With r²SCAN+rVV10, we obtain for a (110) thin film of LiIrGa2 (≈8 Å thick, Li → Mg substitution at the outermost Li sites) a vacuum work function of 3.96 eV.
With CHGNet 0.3.0 (machine-learned potential), we obtain for CuAu-ordered GaSb0.5As0.5 a bulk modulus of 39 GPa.
With DFT (LDA), we obtain for a two-dimensional (2D) nanosheet of NbSSe (P-3m1) (2 layers thick) a calculated electronic band gap of 0.00 eV.
With DFT-PBE, we obtain for the (001) surface of zabuyelite (Li2CO3) (C2/c) (5.8 Å film) an average distance from each atom to its closest neighbor of 1.492 Å, a geometric slab thickness excluding atomic radii of 3.337 Å and a shortest nearest-neighbor distance of 1.289 Å.
With PET-OMat-S+D3(BJ) (machine-learned potential), we obtain for 14H-CdI2 (P3m1) a V/N of 35.7 Å³ per atom. Experimentally, it has a volume of 35.47 Å³/atom (diffraction).
Calculations on Mg2AsI(11-20) (R3m) (8.9 Å thin film) with PBE+D3 (remark: doubtful: it includes the strain energy of another functional's geometry) yield a surface energy of 0.42 J/m2.
Calculations on the point defect B_Ge (site 1 of 2) in Ge (P4_32_12) (substituted fraction x = 1/24) with DFT-PBE yield a calculated largest spacing between adjacent energy levels near the Fermi level of 0.301 eV and a calculated highest occupied to lowest unoccupied eigenvalue gap of 0.000 eV.
With MACE-MPA-0 (machine-learned potential), we obtain for the neutral point defect V_O (next to 2 Mg and 2 Zn) in ordered Mg0.25Zn0.75O (Pmm2) (relative to the pure elements, supercell of 32 atoms) a defect formation enthalpy ΔH_f of 5.32 eV.
Calculations on WS2 (P6_3/mmc) with PBE+D3(BJ) yield a m_e* of 0.50 mₑ.
Calculations on the point defect Sn_Bi (next to 6 Se) in laitakarite (Bi4Se3) (R-3m) (substituted fraction x = 1/16) with PBE+D3 yield an energy of substitution of -0.21 eV.
Calculations on Li3As(11-20) (P6/mmm) (6.8 Å thin film) with HSE06@PBE yield an ionization potential (IP) of 4.40 eV.
With DFT (LDA), we obtain for cubic ZnSe(110) (15.9 Å thin film) (remark: doubtful: it includes the strain energy of another functional's geometry) a surface energy of 0.52 J/m2. As measured, it has a surface energy of 0.6 J/m² ((110) face, fracture energy, fracture experiments).
With PET-MAD-S 1.6 (machine-learned potential), we obtain for a two-dimensional (2D) nanosheet of ordered Hf0.5Zr0.5SnS2Se2 a mixing energy relative to isostructural HfSnS2Se2 and ZrSnS2Se2 sheets of -0.886 meV atom⁻¹.
With DFT-PBEsol, we obtain for wurtzite AlN(11-20) (P6_3mc) (7.8 Å thin film) an ionization potential (IP) of 5.73 eV. Measurements on AlN (P63mc) find an ionisation energy of 9.5 eV (air-exposed epitaxial film, unchanged after sputter and anneal, synchrotron ARUPS).
With PBE0@PBE, we obtain for ordered Ca2Si0.5Ge0.5(101) (P4/mmm) (4.1 Å thin film) a calculated smallest direct gap of 1.727 eV.
Calculations on Ni3Ge2 (P-6m2) with DFT-PBEsol yield a density of electronic states g(E) within roughly 0.2 eV on either side of the Fermi level of 0.469 states/eV per atom, a G_Hill of 63.38 GPa, a modulus of elasticity (Hill average) of 170.2 GPa, an elastic constant C11 of 283.1 GPa, an elastic constant C12 of 166.8 GPa and an elastic constant C13 of 96.31 GPa.
With DFT-HSE06, we obtain for YSc2Al3N6 (P2/m) (remark: doubtful: it includes the strain energy of another functional's geometry) an energy of mixing ΔE_mix (reference states: YSc5N6 and YAl5N6, both in space group P2/m) of 160 meV atom⁻¹.
Calculations on MgCd5Se6 (P3m1) with HSE06@PBE yield a calculated largest spacing between adjacent energy levels near the Fermi level of 1.589 eV and a calculated highest occupied to lowest unoccupied eigenvalue gap of 1.589 eV.
Calculations on ordered Zr0.5Ti0.5O2(010) (Pc) (9.9 Å thin film) with WC (remark: doubtful: it includes the strain energy of another functional's geometry) yield a surface energy of 1.02 J/m2.
With DFT-PBE, we obtain for a two-dimensional (2D) nanosheet of In5GaTe5Se (remark: doubtful: it includes the strain energy of another functional's geometry) a mixing energy relative to isostructural In5GaSe6 and In5GaTe6 sheets of 11.75 meV atom⁻¹.
Calculations on ordered W0.5Mo0.5Se2 (Cm) with HSE06@PBE yield a calculated electronic band gap of 1.36 eV. In experiments on W0.5Mo0.5Se2 (monolayer, P63/mmc), the optical gap is 1.65 eV (monolayer, 12 K, photoluminescence).
With DFT (LDA), we obtain for IrPd3 (P2_1/m) a calculated electronic band gap of 0.00 eV.
Calculations on In substituting for Si (site 2 of 2) in Ge3Si3N8 (C2) (1 in 6) with DFT (LDA) (remark: doubtful: the moment doesn't fit the electron count, so bands are partly filled on this k-mesh) yield a total magnetization of the cell of 0.892 μ_B and a largest single-site spin moment (m_max) of 0.091 μ_B.
With MACE-MPA-0 (machine-learned potential), we obtain for CoCuSbAs (P3m1) a bulk modulus of 102 GPa.
Calculations on Co2Si-type Ni2Ge(010) (7.7 Å thin film) with rVV10 yield a vacuum work function of 4.97 eV.
Calculations on a neutral B-on-Ga antisite in GaAlB2N4 (P3m1) (32-atom cell, from the pure elements) with MACE-MPA-0 (machine-learned potential) yield a defect formation enthalpy ΔH_f of -1.63 eV.
Calculations on rock salt KI(001) (14.4 Å thin film) with HSE06@PBE yield a calculated electronic band gap of 4.80 eV. When bulk KI (rock salt, Fm-3m) is measured, the band gap is 6.34 eV (mostly low-temperature values).
Calculations on TiRuTe(110) (F-43m) (8.6 Å thin film) with DFT-r2SCAN yield an electron affinity (EA) of 3.70 eV.
With DFT-PBEsol, we obtain for PtPd2 (I4/mmm) a density of electronic states g(E) within roughly 0.2 eV on either side of the Fermi level of 2.101 states/eV per atom and an average Fermi velocity of 2.878 10⁵ m/s.
Calculations on ordered W0.75Mo0.25SeTe0.25S0.75 (Pm) with PBE+D3(BJ) yield an avg. distance from Te to its 3 NNs of 2.706 Å and an avg. distance from S to its 3 NNs of 2.409 Å.
Calculations on Hf2Zr2AuCu(100) (C2/m) (22.5 Å thin film) with DFT-PBEsol yield an average distance from each atom to its closest neighbor of 2.834 Å, a geometric slab thickness excluding atomic radii of 20.57 Å and a shortest nearest-neighbor distance of 2.744 Å.
With DFT-PBEsol, we obtain for NiAs-type CrTe(10-10) (10.5 Å thin film) a surface energy of 0.60 J/m2.